Simulation summary

DFT-PBE predicts that bcc Cr (remark: doubtful) has a volume per atom of 12 Å³ per atom. Measurements on Cr (Im-3m) find a volume of 11.99 Å³/atom (diffraction).
PET-OMAD-S (machine-learned potential) predicts that Co2 Ti1 V1 [Pmm2, no. 25] (+1.2% (001) biaxial strain) has a volume per atom of 12 Å³ per atom.
PET-OMAD-S (machine-learned potential) gives La1 Pt4 Si4 Y1 [Cmmm, no. 65] (under uniaxial strain of -1% in the [100] direction) a volume per atom of 18 Å³ per atom.
DFT-PBEsol predicts that As1 In4 N3 [Pmm2, no. 25] (pressure: 5 GPa) has a volume per atom of 17 Å³ per atom.